## Ca1 F6 V1 Zn1 (P312)
PBEsol results
largest spin moment on one atom: 2.356 μB

## Cs1 Ga1 Te2 (C2)
r²SCAN results
mean distance from the Te site to its 2 nearest neighbours: 2.638 Å

## rhombohedral trinickel carbide
SCAN results
remark: doubtful: it includes the strain energy of another functional's geometry
formation energy: 0.08 eV per atom
lab value: Ni3C (hexagonal, R-3c): formation enthalpy = 36 kJ/mol, or 0.0933 eV/atom (298 K)

## Mn2Fe2Ni (I4mm), +1% uniaxial strain along [001]
r²SCAN results
lowest optical phonon at the zone centre (negative if imaginary): 101.1 cm⁻¹

## CaInO6I (P312)
B3LYP results
remark: without LO-TO splitting
highest zone-center phonon: 688 cm⁻¹

## Hf2ZrGa3Al6 (Fmmm), at 4 GPa
HISS+SOC results
density of states within about 0.4 eV of the Fermi level: 0.225 states/eV per atom

## Cu1 W4 (I4/mmm)
r²SCAN+SOC results
calculated band gap: 0.00 eV

## Cl5 Fr2 O1 W1 (I4mm), +3% (001) biaxial strain
HSE06 results
remark: doubtful: the average over energy may be far from the value at the Fermi level itself, and can even change the other way
density of states within about 0.2 eV of the Fermi level: 0.548 states/eV per atom

## Mo4 Nb1 Ti1 (F-43m)
HSE06 results
volume: 16.7 Å³ per atom

## In1 O1 Sc3 (Pm-3m)
LDA results
volume: 16.3 Å³ per atom

## Cr1 N1 Ti2 (R-3m)
LDA results
density of states within about 0.2 eV of the Fermi level: 1.067 states/eV per atom
mean Fermi velocity: 1.918 10⁵ m/s
spin polarisation near the Fermi level: 5.69 %
largest spin moment on one atom: 0.498 μB

## Ba2 O4 Pt1 (Pbam)
vdW-DF-cx results
elastic Debye temperature: 283.8 K

## Mo1 Nb3 (Cmcm)
HSE06 results
density of states within about 0.2 eV of the Fermi level: 0.897 states/eV per atom

## W2VS3Se3 (Cm)
r²SCAN results
calculated band gap: 0.00 eV

## Cl1 Cs1 O3 (R3m)
HSE06 results
volume: 20.6 Å³ per atom
lab value: volume = 19.67 Å³/atom (298 K, diffraction)

## B2 RuAl (Pm-3m)
PBEsol results
phonon-limited resistivity at 300 K: 6.6 μΩ cm
lab value: resistivity = 14.3 μΩ cm (polycrystal, 300 K, van der Pauw)

## HfNb2Si6 (C222)
PBEsol results
remark: without LO-TO splitting
highest zone-center phonon: 393 cm⁻¹

## Sc3AlN4 (Cmmm)
r²SCAN+rVV10 results
calculated band gap: 0.64 eV

## cubic cadmium(II) selenide (F-43m)
PBEsol+D3 results
volume: 27.9 Å³ per atom
lab value: CdSe (P63mc): volume = 28.05 Å³/atom (diffraction)

## Al1 Ga1 O2 S2 Zn1 (C2), +1% (001) biaxial strain
MACE-MPA-0 (machine-learned potential) results
volume: 17.0 Å³ per atom

## ordered Ge0.1Sn0.9 (R3m), +1.5% (0001) biaxial strain
HSE06 results
volume: 34.7 Å³ per atom

## As1 Ge1 La2 Pd2 (P-6m2)
PBEsol results
lowest optical phonon at the zone centre (negative if imaginary): 18.48 cm⁻¹
resistivity from phonons at 300 K (in the basal plane): 66.24 μΩ cm
resistivity from phonons at 300 K (along c): 236.2 μΩ cm
electron-phonon coupling constant λ: 0.689
electrons' mean free path at 300 K: 3.163 nm

## As2 Ba1 Cu1 (R-3m)
r²SCAN+SOC results
remark: doubtful
mean Fermi velocity: 4.950 10⁵ m/s

## aluminium oxide (R-3)
PET-OMAD-S (machine-learned potential) results
shear modulus (Hill average): 128.0 GPa
Young's modulus (Hill average): 314.8 GPa
elastic constant C11: 447.0 GPa
elastic constant C12: 120.3 GPa
elastic constant C13: 76.46 GPa
elastic constant C33: 332.9 GPa
lab value: Al2O3 (phase not stated): Young's modulus = 400 GPa (platelets); Al2O3 (trigonal, R-3c): shear modulus = 163 GPa (polycrystal, 293 K)